## Al5RhNiCo2Ru [Amm2]
r2SCAN meta-GGA results
magnetic moment: 0.1 μB/atom

## Pt4HgCu5 [P4/mmm]
OFR2 results
remark: doubtful: it includes the strain energy of another functional's geometry
formation energy: -0.1 eV/atom

## AlGa3N3P [Imm2], Cm configuration, 42% heteroatomic pairs
DFT (PBEsol) results
volume: 13 Å³/atom

## Hg2ZrSb [I-4m2]
HSE06 hybrid DFT results
formation energy: -0.2 eV/atom

## Pd10AlGaAs2 [I4/mmm]
optB86b-vdW results
density of states within about 0.4 eV of the Fermi level: 0.197 states/eV per atom

## CuIn3O [P4/mbm]
MACE-MPA-0 (machine-learned potential) results
remark: doubtful: it relaxed to a cell whose proportions differ from the given one's by over 8%
volume: 16 Å³/atom

## TaMnPtRh [I-4m2]
TM results
density of states within about 0.4 eV of the Fermi level: 0.691 states/eV per atom
largest spin moment on one atom: 2.942 μB

## Be4Mg3STe6 [R3m]
MACE-MPA-0 (machine-learned potential) results
elastic constant C44: 17.29 GPa
Poisson's ratio (Hill average): 0.312
longitudinal speed of sound in a polycrystal: 4.534 km/s
transverse speed of sound in a polycrystal: 2.368 km/s
elastic Debye temperature: 265.9 K

## kappa-aluminium oxide
DFT (PBEsol) results
volume: 9 Å³/atom
experiment: volume = 8.97 Å³/atom (diffraction)

## Ti2GeSiO8 [I-4]
SevenNet-0 (machine-learned potential) results
bulk modulus: 198 GPa

## La4Ag2MgGa [R-3m]
PET-OMat-S (machine-learned potential) results
remark: without LO-TO splitting
highest zone-center phonon: 188 cm-1

## FeIr2Al4 [P4/mmm]
BEEF-vdW results
computed band gap: 0.0 eV

## GaPdGd [P-62m]
MVS results
magnetic moment: 2.5 μB/atom

## Hg4KRbCs6P4 [Cm]
HSE06 hybrid DFT results
computed band gap: 1.2 eV

## CuAgCo5 [I4mm]
PET-OMat-S (machine-learned potential) results
formation energy: 0.2 eV/atom

## Al3Te4 [C2/m]
r2SCAN meta-GGA results
formation energy: -0.4 eV/atom